Computed values

AlGe₂TaO₆ (space group Fm3̄m) by SevenNet-l3i5 (machine-learned potential) (remark: without LO-TO splitting) -> maximum zone-center phonon frequency (no LO-TO splitting) 911 cm⁻¹
niobium phosphide (NbP) (space group I4₁md), (001) in-plane biaxial strain of +1.6% by PET-OMAD-S (machine-learned potential) (remark: without LO-TO splitting) -> maximum zone-center phonon frequency (no LO-TO splitting) 359 cm⁻¹; vs expt.: unstrained NbP (I41md): highest zone-centre phonon 391 cm⁻¹ (single crystal, Raman at room temperature)
rutile tin dioxide (space group P4₂/mnm) by PET-OMat-S+D3(BJ) (machine-learned potential) (remark: without LO-TO splitting) -> maximum zone-center phonon frequency (no LO-TO splitting) 723 cm⁻¹; vs expt.: highest zone-centre phonon 779.2 cm⁻¹ (rutile, powder, Raman)
In₂SeS, 2D sheet, in-plane εxx = εyy = -2% by GGA-PBE (remark: without LO-TO splitting) -> maximum zone-center phonon frequency (no LO-TO splitting) 276 cm⁻¹
lanthanum yttrium tantalum oxide LaYTa₂O₈ (space group C2) by SevenNet-l3i5 (machine-learned potential) (remark: without LO-TO splitting) -> maximum zone-center phonon frequency (no LO-TO splitting) 783 cm⁻¹
tungsten molybdenum sulfide WMo₃S₈ (space group P6̄m2) by GFN1-xTB (tight binding) (remark: doubtful: it relaxed to a cell whose proportions differ from the given one's by over 8%; without LO-TO splitting) -> maximum zone-center phonon frequency (no LO-TO splitting) 443 cm⁻¹
Sc₆Lu₂CN (space group Fm3̄m) by GGA-PBE (remark: without LO-TO splitting) -> maximum zone-center phonon frequency (no LO-TO splitting) 321 cm⁻¹
Cs₂Cd₂Br₃Cl₃ (space group R3̄m) by GGA-PBEsol (remark: without LO-TO splitting) -> maximum zone-center phonon frequency (no LO-TO splitting) 250 cm⁻¹
Na6CTe (space group P-6m2) by PET-MAD-S 1.6 (machine-learned potential) (remark: without LO-TO splitting) -> maximum zone-center phonon frequency (no LO-TO splitting) 342 cm⁻¹
MnCoAgSn intermetallic (space group F4̄3m) by LDA (remark: without LO-TO splitting) -> maximum zone-center phonon frequency (no LO-TO splitting) 198 cm⁻¹
CdSbS₂Br (space group C2/m), [100] axis strained uniaxially by +1.5% by r²SCAN (remark: without LO-TO splitting) -> maximum zone-center phonon frequency (no LO-TO splitting) 327 cm⁻¹
barium strontium zirconium oxide BaSrZr₂O₆ (space group Pmm2) by MACE-MPA-0 (machine-learned potential) (remark: without LO-TO splitting) -> maximum zone-center phonon frequency (no LO-TO splitting) 746 cm⁻¹